Simulation summary

PBEsol gives monoclinic Ag$_{2}$BiAsO$_{6}$ (C2, monoclinic) a bulk modulus B$_{0}$ of 95 GPa.

PBEsol gives orthorhombic ZrNbN$_{2}$ (Pmma, orthorhombic) a θ$_{D}$ from elastic constants of 674.0 K.

r2SCAN gives tetragonal TaRhRu$_{2}$ (I$\bar{4}$m2, tetragonal) a basal-plane resistivity due to electron-phonon scattering at 300 K of 19.61 uOhm cm, a phonon contribution to the c-axis resistivity at 300 K of 20.74 uOhm cm and an electronic MFP λ$_{e}$ (T = 300 K) of 4.319 nm.

HSE06 gives SiGe3O8 (P-4) (-1.2% biaxial strain in the (001) plane) a volume per atom of 15.9 Å3/atom.

LDA gives Ba4OSe3 (R-3m) a hole effective mass m$_{h}$* harmonically averaged over directions of 0.508 m₀.

LDA gives tetragonal TaNi$_{2}$Cu (I$\bar{4}$m2, tetragonal) (using the ZrNi$_{2}$Cu cell parameters) a mean density of states in a window of roughly ±0.2 eV centred on E$_{F}$ of 0.956 states/eV per atom, a mean Fermi speed of 2.032 10⁵ m/s and a highest spin moment of any atom of 0.000 μ_B.

PBEsol predicts that perovskite YRuO$_{3}$ has a min. optical phonon freq. at Γ (imag. as negative) of 80.11 1/cm.

r2SCAN predicts that orthorhombic Ni$_{4}$MnCu$_{3}$ (Fmm2, orthorhombic) has a total magnetic moment per atom of 0.77 μB/atom.

PBEsol gives TlP (I4/m) (at 1 GPa) (remark: without LO-TO splitting) a top zone-centre optical mode of 415 1/cm.

r2SCAN+D4 gives orthorhombic La$_{3}$LuS$_{4}$F$_{4}$ (Imm2, orthorhombic) a mean electronic dielectric constant ε$_{∞}$ of 5.267 and a zero-frequency electronic refractive index (directional average) of 2.295.

rVV10 gives rhombohedral CaPb$_{2}$Br$_{6}$ (R$\bar{3}$m, rhombohedral) a min. optical phonon freq. at Γ (imag. as negative) of 17.00 1/cm.

PET-MAD-S 1.6 (machine-learned potential) predicts that rhombohedral Pb$_{3}$CdSTe$_{3}$ (R3m, rhombohedral) has a heat of formation of -0.53 eV/atom.

r2SCAN predicts that Zn4Te3Se (P-43m) has a hole effective mass m$_{h}$* harmonically averaged over directions of 0.234 m₀, a highest Γ-point phonon frequency of the simulation cell of 185.7 1/cm and an E$_{mix}$ (ref. ZnTe and ZnSe, both F$\bar{4}$3m) of 18.11 meV atom⁻¹.

MACE-MPA-0 (machine-learned potential) predicts that tetragonal Fe$_{6}$Ga$_{2}$C (P4/mmm, tetragonal) has a heat of formation of -0.10 eV/atom.

r2SCAN gives tetragonal Mg$_{2}$Rh (I4/mcm, tetragonal) a D$_{calc}$ of 4.559 g/cm³, a mean nearest-neighbour (NN) spacing of 2.667 Å, a lattice parameter a of 6.137 Å, a lattice parameter c of 5.860 Å and an average distance from the Rh site to its 10 nearest neighbors of 2.719 Å.

MACE-MPA-0 (machine-learned potential) predicts that cubic Rh$_{2}$CuAl (Fm$\bar{3}$m, cubic) has a heat of formation of -0.55 eV/atom.

PBEsol gives K2CdSnBr6 (R3) a volume per atom of 33.5 Å3/atom.

r2SCAN gives D019 Fe$_{3}$Ga (+1.6% axial strain along [0001] at fixed cross-section) a mean density of states in a window of roughly ±0.2 eV centred on E$_{F}$ of 0.582 states/eV per atom, a near-E$_{F}$ spin polarization of -33.81 %, a highest spin moment of any atom of 2.647 μ_B, a ΔE vs. the undeformed cell of 3.074 meV atom⁻¹ and a σ$_{uniaxial}$ (tensile > 0) of 4.665 GPa. In the lab, unstrained Fe3Ga (Fm-3m) shows an ordered moment of 1.7 μB (for Fe).

r2SCAN gives cubic Sr$_{6}$TiO$_{8}$ (Fm$\bar{3}$m, cubic) (remark: without LO-TO splitting) a top zone-centre optical mode of 549 1/cm.

r2SCAN predicts that Cu2ZnSiS4 (Pmn21) (-1.5% biaxial strain in the (001) plane) has a static dielectric constant κ of 8.7.

PET-MAD-S 1.6 (machine-learned potential) gives monoclinic Ag$_{2}$ZnSiO$_{4}$ (Pc, monoclinic) a min. optical phonon freq. at Γ (imag. as negative) of 43.22 1/cm.

PET-OMat-S (machine-learned potential) predicts that orthorhombic Mn$_{5}$Si (Cmmm, orthorhombic) has a bulk modulus B$_{0}$ of 179 GPa.

r2SCAN+rVV10 gives hexagonal MoP a volume per atom of 14.4 Å3/atom. In the lab, MoP (P-6m2) shows a volume of 14.35 Å³/atom (diffraction).

OFR2 gives D019 MoIr$_{3}$ (remark: doubtful: it includes the strain energy of another functional's geometry) a heat of formation of -0.35 eV/atom.

HSE06 gives monoclinic LaYBi$_{2}$ (C2/m, monoclinic) a calculated VBM–CBM gap of 0.00 eV.

r2SCAN gives Hg3Zn2S4Te (R3m) (on the lattice of Cd3Zn2S4Te) a min. optical phonon freq. at Γ (imag. as negative) of 17.04 1/cm.

ωB97X gives orthorhombic Al$_{2}$NP (Pmc2$_{1}$, orthorhombic) a calculated lowest direct band-gap energy E$_{dir}$ of 6.468 eV.

PBEsol predicts that tetragonal Ga$_{4}$NP$_{2}$As (P$\bar{4}$m2, tetragonal) (remark: doubtful) has a c-axis component of the lattice thermal conductivity tensor at 300 K of 14.62 W/mK.

PET-OMat-S (machine-learned potential) gives orthorhombic YAuAg (Cmcm, orthorhombic) a volume per atom of 21.9 Å3/atom.

MACE-MPA-0 (machine-learned potential) predicts that MgPbCdO2ICl (Cm) has a bulk modulus B$_{0}$ of 21 GPa.

PBEsol predicts that zinc-blende AlN (remark: without LO-TO splitting) has a top zone-centre optical mode of 652 1/cm. Measurements on AlN (F-43m) find a highest zone-centre phonon of 646 cm⁻¹ (film, infrared spectroscopic ellipsometry).

r2SCAN+D3(BJ) gives hexagonal C$_{6}$N$_{6}$O$_{3}$ (P6$_{3}$/m, hexagonal) (remark: without LO-TO splitting) a top zone-centre optical mode of 2265 1/cm.